crystal & symmetry & theory & formation energy per atom [eV atom⁻¹] & experiment \\
\hline
LuAgS2 & R-3m & HSEsol & -1.46 & - \\
Ag₂Se & Cmcm & r²SCAN+rVV10 & -0.09 & Ag2Se (P212121): formation enthalpy = -42.8 kJ/mol, or -0.148 eV per atom (at 298 K, by solid-state galvanic cell measurements) \\
Fe3Cr7O16 & P1 & r²SCAN+U & -2.08 & - \\
Rb4CuO4 & P-1 & r2SCAN & -1.09 & - \\
Fe3NiSi4 & R3 & r2SCAN & -0.34 & - \\
MgCuO₂ & Cmme & r2SCAN & -1.83 & - \\
Pt₆CaB₃ & P3̄m1 & r2SCAN & -0.50 & - \\
NdOBr & P4/nmm & PBE & -2.85 & - \\
YCrFeSi2 & P4/nmm & r2SCAN & -0.55 & - \\
FeCaLiF₆ & P1 & r2SCAN & -3.22 & - \\
HfCuKSe₃ & P2₁/m & r²SCAN+rVV10 & -1.29 & - \\
BaTeS2 & P-421m & PBE & -1.08 & - \\
As₂Te₂Se & Cm & r²SCAN+D4 & 0.01 & - \\
Mn₆K₅Sb₄As₂ & I4/mmm & PBE & -0.24 & - \\
AuTlBr₄ & P2₁/c & r²SCAN+rVV10 & -0.48 & - \\
Mn₂Cd₃O₅ & R3̄m & r²SCAN+U & -1.57 & - \\